Simulation summary

compound; space group; case; functional; remark; cell volume per atom [Å³ per atom]; expt.
MnBi2P2I2; R-3m; -1.5% biaxial strain in the (0001) plane; rev-vdW-DF2; -; 27; -
cubic HfO2; Fm-3m; -; GGA-PBE; -; 11; volume 11.15 Å³/atom (diffraction)
In4Ga3P3Sb4; Cm; under 1.5 GPa pressure; r²SCAN; -; 27; -
Ge3SiO8; C2/m; -; GGA-PBEsol; -; 9; -
Ba2ZrTiSe6; Pmm2; under 3 GPa pressure; PET-OMat-S (machine-learned potential); -; 27; -
2H-silicon carbide; P6_3mc; -1.2% [1-100] uniaxial strain; PBEsol+D3; -; 10; unstrained SiC (P63mc): volume 10.34 Å³/atom (diffraction)
copper(II) sulfide; P6_3mc; -; AM05; -; 17; CuS (P63/mmc): volume 17.01 Å³/atom (diffraction)
Mo3ReS5Se3; P3m1; -; optB88-vdW; -; 19; -
W3MoS7Se; P3m1; (0001) plane strained biaxially by -1%; MACE-MPA-0+D3(BJ) (machine-learned potential); -; 18; -
Co2Pd2Mn; R3m; (0001) plane strained biaxially by +1.2%; PET-OMat-S (machine-learned potential); -; 14; -
MoSeTe; P-6m2; -; rev-vdW-DF2; -; 23; -
MgScAlO4; R3m; at 4 GPa; MACE-MPA-0 (machine-learned potential); -; 11; -
MoSiC2; R3m; -1.2% biaxial strain in the (10-10) plane; PET-MAD-S 1.6 (machine-learned potential); -; 11; -
ZrTaTi6Si8; Pmm2; -; GGA-PBEsol; -; 15; -
Cs2ZrI6; Fm-3m; -; LDA; -; 40; -
rhombohedral lanthanum ferrite; -; ferromagnetically ordered; SCAN; doubtful; 12; LaFeO3 (Pnma): volume 12.10 Å³/atom (50 K, diffraction)